Within r²SCAN+rVV10, K2MnTe2 (#72) is found to have a maximum eigenvalue of the hole effective-mass tensor of 13.21 mₑ, a splitting between the top two valence bands at the VBM of 0.11 eV, a smallest splitting between the lowest and next conduction bands near the conduction band minimum of 0.01 eV and a smallest energy separation to the next band among states near the valence band maximum of 0.00 eV. Mg2Ni3P (#166) was studied in r2SCAN, where its density ρ equals 5.61 g/cm3, its formation energy with respect to competing phases equals -44 meV/atom, its cohesive energy equals 3.94 eV/atom and its DOS at E_F equals 0.53 per eV per atom. Within isotropic Eliashberg theory in PBEsol, LiZrSiAs (#129) is found to have a T_c (isotropic Migdal–Eliashberg) of 0.0 K. Within r²SCAN+rVV10, BaHfS3 (#140) is found to have a static dielectric constant ε_0 of 50.2. Within r2SCAN, BaIn2 (#191) is found to have a calculated band gap of 0.00 eV. HfH (#131) was studied in r2SCAN, where its total magnetic moment per atom equals 0.00 μ_B/atom. NaRhSeS (#156) (temperature: 300) was studied in PBEsol, where its largest principal value of the PBEsol BTE lattice thermal conductivity tensor at 300 K equals 12.02 W/m-K, its smallest eigenvalue of the κ_lat tensor at T = 300 K (PBEsol) equals 1.83 W/m-K, its lattice thermal conductivity anisotropy ratio (max/min) at 300 K in PBEsol equals 6.6, its orientation-averaged κ_ph at 300 K with all elements monoisotopic, from PBEsol Boltzmann transport equals 8.76 W/m-K, its average fractional linewidth Γ/ω at T = 300 K from the phonon BTE with PBEsol force constants equals 1.4 % and its Λ_50 (PBEsol phonon BTE, 300 K) equals 36.1 nm. As measured, Ca2N (R-3m) has a plasma energy of 2.78 eV (Drude-Lorentz fit to reflectivity). Ca2N (#166) was studied in r²SCAN+rVV10, from the Fermi surface, where its mean plasma frequency equals 2.82 eV.